First-principles data

According to PBE+D3(BJ), S (sulphur) in P3121, trigonal (+1.5% biaxial strain in the (0001) plane) has a unit-cell edge length a of 4.392 Å, a c of 4.400 Å, a density of 2.173 g cm⁻³, a mean NN distance of 2.076 Å, a minimum first-shell coordination distance d_min of S of 2.076 Å and a longest S–neighbour distance in the first coordination sphere of 2.076 Å. Measurements on unstrained S (octahedral (orthorhombic), Fddd) find a density of 2.07 g/cm³ (273 K).
According to DFT-r2SCAN, a sheet of CrSBr (chromium sulfur bromide) (+2.4% uniaxial strain in its plane, at right angles to a shortest lattice vector) has a unit-cell edge length a of 3.525 Å, a b of 4.866 Å, a mean NN distance of 2.427 Å, a thickness t measured between outermost atomic centres of 5.580 Å, a minimum first-shell coordination distance d_min of Cr of 2.385 Å and a longest Cr–neighbour distance in the first coordination sphere of 2.510 Å.
According to DFT-PBEsol, Si2GeO6 in C2 (+0.75% biaxial strain in the (001) plane) has a unit-cell edge length a of 8.723 Å, a b of 4.961 Å, a c of 5.506 Å, a density of 3.134 g cm⁻³, a mean NN distance of 1.650 Å and an ε_zz (z normal to the (001) plane) of -0.292 %.
According to DFT-PBEsol, Ag3Li3PAs in P3m1, trigonal (at 5 GPa) has a unit-cell edge length a of 4.290 Å, a c of 7.604 Å, a density of 6.169 g cm⁻³, a mean NN distance of 2.486 Å, a minimum first-shell coordination distance d_min of Li of 2.443 Å and a longest Li–neighbour distance in the first coordination sphere of 2.888 Å.
According to DFT-r2SCAN, MgSr2Ge2O7 melilite has a unit-cell edge length a of 8.181 Å, a c of 5.325 Å, a density of 4.256 g cm⁻³, a mean NN distance of 1.903 Å, a minimum first-shell coordination distance d_min of O of 1.731 Å and a longest O–neighbour distance in the first coordination sphere of 1.937 Å.
At the DFT-PBEsol level, Cd3STe2 in P3m1, trigonal shows a unit-cell edge length a of 4.420 Å, a c of 10.85 Å, a density of 5.649 g cm⁻³ and a mean NN distance of 2.658 Å.
At the DFT-PBEsol level, α-quartz-type gallium orthoarsenate in P3121, trigonal shows a unit-cell edge length a of 5.005 Å, a c of 11.49 Å, a density of 4.169 g cm⁻³ and a mean NN distance of 1.729 Å. As measured, GaAsO4 (P3121) has a = 4.997, c = 11.386 Å (experimental value quoted from Cambon et al.) and a density of 4.2 g/cm³ (hexagonal, calculated from X-ray cell).
At the DFT-PBE level, Cu2GePAs in P4mm, tetragonal shows a unit-cell edge length a of 3.631 Å, a c of 6.848 Å, a density of 5.620 g cm⁻³ and a mean NN distance of 2.500 Å.
According to PBE+U, Ir3GdB3Si in P63/m, hexagonal has a unit-cell edge length a of 7.741 Å and a c of 4.001 Å.
At the DFT-PBE level, MgNb2Se6 in P42/mnm shows a unit-cell edge length a of 6.347 Å, a c of 11.08 Å, a density of 5.089 g cm⁻³ and a mean NN distance of 2.548 Å.
At the DFT-PBEsol level, body-centered cubic niobium metal (at 3 GPa) shows a unit-cell edge length a of 3.254 Å, a density of 8.959 g cm⁻³, a mean NN distance of 2.818 Å, a minimum first-shell coordination distance d_min of Nb of 2.818 Å, a longest Nb–neighbour distance in the first coordination sphere of 2.818 Å and a (V − V_0)/V_0 of -1.544 %. When Nb (bcc (A2), Im-3m) at ambient pressure is measured, the density is 8.578 g/cm³ (293 K). When Nb (bcc, Im-3m) at ambient pressure is measured, a = 3.29 Å (298 K).
According to DFT-r2SCAN, Ta2ScLuO8 in Cm, monoclinic (-1% uniaxial strain along [100]) has a unit-cell edge length a of 13.01 Å, a b of 3.944 Å, a c of 6.960 Å, a density of 6.891 g cm⁻³, a mean NN distance of 1.951 Å and a minimum first-shell coordination distance d_min of Lu of 2.096 Å.
According to DFT-PBEsol, a sheet of TiZrHfSe6 has a unit-cell edge length a of 6.323 Å, a mean NN distance of 2.586 Å, a thickness t measured between outermost atomic centres of 3.127 Å, a minimum first-shell coordination distance d_min of Se of 2.567 Å and a longest Se–neighbour distance in the first coordination sphere of 2.662 Å.
At the DFT-PBEsol level, TiZrBa2O6 in P4/mmm, tetragonal (+1% uniaxial strain along [110]) shows a unit-cell edge length a of 5.778 Å, a c of 4.093 Å, a density of 6.194 g cm⁻³, a mean NN distance of 2.181 Å, a minimum first-shell coordination distance d_min of Ti of 1.968 Å and a longest Ti–neighbour distance in the first coordination sphere of 2.047 Å.
According to DFT-r2SCAN, TeMoO6 in P4/mbm, tetragonal (at 15 GPa) has a unit-cell edge length a of 5.044 Å, a c of 7.417 Å, a density of 5.624 g cm⁻³, a mean NN distance of 1.861 Å, a minimum first-shell coordination distance d_min of Te of 1.854 Å and a longest Te–neighbour distance in the first coordination sphere of 1.866 Å.
At the PBE+D3(BJ) level, rhombohedral molybdenum(IV) sulfide (+2.25% biaxial strain in the (0001) plane) shows a unit-cell edge length a of 3.223 Å, a c of 17.75 Å, a density of 4.995 g cm⁻³, a mean NN distance of 2.415 Å, a minimum first-shell coordination distance d_min of S of 2.415 Å and a longest S–neighbour distance in the first coordination sphere of 2.416 Å. Experiment gives unstrained MoS2 (3R, R3m) a density of 5.0098 g/cm³ (single crystal). Experiment gives unstrained MoS2 (rhombohedral, R3m) a = 3.16, c = 18.45 Å.
At the DFT-PBEsol level, NiCo2RuSi8 in P2/m, monoclinic (-1% biaxial strain in the (001) plane) shows a unit-cell edge length a of 6.581 Å, a b of 3.763 Å, a c of 6.700 Å, a density of 5.336 g cm⁻³, a mean NN distance of 2.301 Å and a minimum first-shell coordination distance d_min of Co of 2.264 Å.
At the DFT-PBEsol level, Mg3Al2O6 in R3m (at 4 GPa) shows a unit-cell edge length a of 3.123 Å, a c of 40.09 Å, a density of 3.278 g cm⁻³, a mean NN distance of 1.905 Å, a minimum first-shell coordination distance d_min of Mg of 1.910 Å and a longest Mg–neighbour distance in the first coordination sphere of 1.956 Å.
According to DFT-r2SCAN, a sheet of GaTeCl has a unit-cell edge length a of 4.116 Å, a b of 5.874 Å, a mean NN distance of 2.328 Å and a thickness t measured between outermost atomic centres of 5.254 Å.
According to PBE+U, VSr3BaO6 in R-3c, rhombohedral has a unit-cell edge length a of 9.805 Å and a c of 12.46 Å.
At the DFT-PBEsol level, Si3CSn2 in P3m1, trigonal shows a unit-cell edge length a of 3.848 Å, a c of 9.784 Å, a density of 4.416 g cm⁻³, a mean NN distance of 2.257 Å, a minimum first-shell coordination distance d_min of Si of 1.883 Å and a longest Si–neighbour distance in the first coordination sphere of 2.547 Å.
At the DFT-PBEsol level, AlGa2As3 in Imm2, orthorhombic shows a unit-cell edge length a of 4.011 Å, a b of 12.03 Å, a c of 5.665 Å, a density of 4.755 g cm⁻³, a mean NN distance of 2.452 Å and a minimum first-shell coordination distance d_min of As of 2.451 Å.
According to PBE+U, In4V2O7 in P-3m1 has a unit-cell edge length a of 5.967 Å and a c of 7.818 Å.
According to DFT-r2SCAN, Sn3Si7 in R3m (-1.6% biaxial strain in the (0001) plane) has a unit-cell edge length a of 4.023 Å, a c of 50.63 Å, a density of 3.879 g cm⁻³, a mean NN distance of 2.433 Å, a minimum first-shell coordination distance d_min of Sn of 2.522 Å and a longest Sn–neighbour distance in the first coordination sphere of 2.606 Å.
At the DFT-r2SCAN level, SnSiO4 in Imm2, orthorhombic (at 7.5 GPa) shows a unit-cell edge length a of 5.763 Å, a b of 7.856 Å, a c of 8.936 Å, a density of 3.461 g cm⁻³, a mean NN distance of 1.672 Å and an average distance from the Sn site to its 4 nearest neighbors of 1.913 Å.
At the DFT-PBEsol level, wurtzite CdTe in P63mc shows a unit-cell edge length a of 4.587 Å, a c of 7.522 Å, a density of 5.814 g cm⁻³ and a mean NN distance of 2.812 Å. As measured, it has a = 4.57, c = 7.47 Å (hexagonal) and a density of 5.9 g/cm³ (wurtzite, 300 K).
At the DFT-PBEsol level, Sc2BiAlO6 in R3 (+2% uniaxial strain along [0001]) shows a unit-cell edge length a of 5.310 Å, a c of 14.60 Å, a density of 5.892 g cm⁻³, a mean NN distance of 2.002 Å, a minimum first-shell coordination distance d_min of Al of 1.935 Å and a longest Al–neighbour distance in the first coordination sphere of 1.981 Å.
At the DFT-r2SCAN level, Ge2SeTe in Cm, monoclinic (+1.5% uniaxial strain along [010]) shows a unit-cell edge length a of 13.52 Å, a b of 4.121 Å, a c of 11.97 Å, a density of 5.594 g cm⁻³, a mean NN distance of 2.664 Å and a minimum first-shell coordination distance d_min of Te of 2.781 Å.
According to PBE+U, BaSr2V3O9 in C2221 has a unit-cell edge length a of 5.682 Å, a b of 9.717 Å and a c of 13.87 Å.
According to DFT-PBEsol, TiHfY2O7 in Cm, monoclinic (-0.5% biaxial strain in the (100) plane) has a unit-cell edge length a of 6.773 Å, a b of 9.346 Å, a c of 5.354 Å, a density of 5.136 g cm⁻³, a mean NN distance of 1.939 Å and a minimum first-shell coordination distance d_min of Hf of 1.949 Å.
According to DFT-PBEsol, BaCl2 (barium dichloride) in Pnma, orthorhombic has a unit-cell edge length a of 7.762 Å, a b of 4.675 Å, a c of 9.331 Å, a density of 4.085 g cm⁻³, a mean NN distance of 3.079 Å and a minimum first-shell coordination distance d_min of Ba of 3.030 Å. In experiments on it, a = 7.878, b = 4.736, c = 9.436 Å (polycrystal, 295 K, X-ray diffraction, on the paper's own axes) and the density is 3.86 g/cm³ (α).
At the DFT-r2SCAN level, WTa in P2/m, monoclinic shows a unit-cell edge length a of 2.814 Å, a b of 4.565 Å, a c of 10.50 Å, a density of 18.02 g cm⁻³, a mean NN distance of 2.750 Å and a β (conventional cell) of 94.60 degrees.